First-principles data

Task: estimate the GW (G0W0@PBE) result for K2SnCl6 (Fm-3m).
Answer: theoretical energy band gap 4.68 eV

Q: What does HSE06@PBE give for SnSiO4 (P21)?
A: The theoretical Eg^dir is 4.992 eV.

Q: What does GW (G0W0@PBEsol) give for Hf3ZrO8 (Amm2) (+1.6% uniaxial strain along [100])?
A: The theoretical energy band gap is 6.04 eV.

Q: What does DFT (PBEsol) give for Bi2Au3PS6 (P-3m1, No. 164)?
A: The cell volume per atom is 19.7 Å³ per atom.

Task: estimate the DFT (PBE) result for WAs (P63mc, No. 186).
Answer: formation energy per atom 0.45 eV per atom

Q: What does r2SCAN meta-GGA give for Sn4Ge9C3 (P3m1, No. 156)?
A: The wavenumber of the lowest-lying optical phonon at the Brillouin zone centre (negative if imaginary) is 28.03 cm⁻¹.

Task: estimate the GFN1-xTB (tight binding) result for SnSi5C6 (P3m1, No. 156) (+1.5% biaxial strain in the (10-10) plane, other dimensions held).
Answer: theoretical energy band gap 1.78 eV

Task: estimate the AM05 result for AlInGa2Sb4 (P-4m2) (-0.5% biaxial strain in the (100) plane).
Answer: cell volume per atom 30.5 Å³ per atom

Task: estimate the rSCAN result for SnZnNiMn (P4mm, No. 99).
Answer: density of states within about 0.2 eV of the Fermi energy 0.456 states/eV per atom, mean carrier speed at the Fermi energy 4.638 10⁵ m/s, DOS spin polarization near EF -30.27 % and largest on-site spin moment 3.697 μ_B

Task: estimate the DFT (PBE) result for SnMg2GeN4 (Pc, No. 7) (+2% uniaxial strain along [001]).
Answer: mh* (harmonic average over directions) 0.517 m₀

Q: What does MS2 give for D03 GaFe3?
A: The density of states within about 0.2 eV of the Fermi energy is 0.954 states/eV per atom, the mean carrier speed at the Fermi energy is 2.800 10⁵ m/s, the DOS spin polarization near EF is -49.87 % and the largest on-site spin moment is 2.279 μ_B.
Experiment gives GaFe3 (Fm-3m) an ordered moment of 2.5 μB (for Fe).

Q: What does DFT (PBE) give for ScAl3N4 (Cm) (+1% biaxial strain in the (100) plane)?
A: The theoretical Eg^dir is 3.462 eV.

Task: estimate the r2SCAN meta-GGA result for Ge2Si (I-4m2, No. 119) (+1% biaxial strain in the (110) plane).
Answer: wavenumber of the lowest-lying optical phonon at the Brillouin zone centre (negative if imaginary) 84.51 cm⁻¹

Task: estimate the DFT (PBEsol) result for Ti2ZrPb3O9 (Pmm2, No. 25) (-1% biaxial strain in the (001) plane) (remark: doubtful).
Answer: average electron effective mass 1.09 m₀

Task: estimate the mBJ result for Li2TaNbO6 (R-3) (+1% biaxial strain in the (0001) plane).
Answer: average electron effective mass 0.79 m₀

Q: What does DFT (PBEsol) give for GaV2N (P63/mmc, No. 194)?
A: The density of states within about 0.2 eV of the Fermi energy is 0.777 states/eV per atom.

Q: What does DFT (PBEsol) give for B82 InNi2 (remark: doubtful)?
A: The density of states within about 0.2 eV of the Fermi energy is 0.634 states/eV per atom.

Task: estimate the r2SCAN meta-GGA result for Sn3HfO8 (I-42m, No. 121) (at 7.5 GPa).
Answer: cell volume per atom 10.9 Å³ per atom

Q: What does DFT (PBEsol) give for Pt3Mg2O8 (R-3m, No. 166)?
A: The a-axis length is 6.029 angstrom, the length of lattice vector c is 14.51 angstrom, the ρ_calc is 8.308 g/cc, the average nearest-neighbor distance is 2.034 angstrom, the minimum first-shell distance around O is 2.003 angstrom and the largest O–ligand distance in the first coordination shell is 2.222 angstrom.

Task: estimate the DFT (PBEsol) result for Sn6SiO8 (P63mc) (-1.6% biaxial strain in the (0001) plane).
Answer: a-axis length 7.146 angstrom, length of lattice vector c 11.89 angstrom, ρ_calc 5.486 g/cc, average nearest-neighbor distance 1.939 angstrom, minimum first-shell distance around Sn 2.069 angstrom and largest Sn–ligand distance in the first coordination shell 2.097 angstrom
As measured, unstrained Sn6SiO8 (P63mc) has a = 7.374, c = 11.96 Å (diffraction).

Task: estimate the CHGNet 0.3.0 (machine-learned potential) result for InAl5N6 (Cm) (+2.4% biaxial strain in the (100) plane, other dimensions held).
Answer: ΔE vs. the undeformed cell 14.82 meV per atom and direction-averaged in-plane stress σip (positive for tension) 8.269 GPa

Task: estimate the r2SCAN meta-GGA result for InPd2Sb (Pmn21, No. 31).
Answer: density of states within about 0.2 eV of the Fermi energy 0.264 states/eV per atom

Q: What does r2SCAN+rVV10 give for BiSnCuCo (P3m1, No. 156)?
A: The density of states within about 0.2 eV of the Fermi energy is 0.624 states/eV per atom and the mean carrier speed at the Fermi energy is 4.929 10⁵ m/s.

Task: estimate the DFT (PBEsol) result for Fe3Pt4Ni5 (Pmmm) (-1.2% uniaxial strain along [001]).
Answer: density of states within about 0.4 eV of the Fermi energy 0.952 states/eV per atom, DOS spin polarization near EF -49.61 %, largest on-site spin moment 2.993 μ_B, ΔE vs. the undeformed cell 1.094 meV per atom and stress along the uniaxial loading direction (positive for tension) -2.272 GPa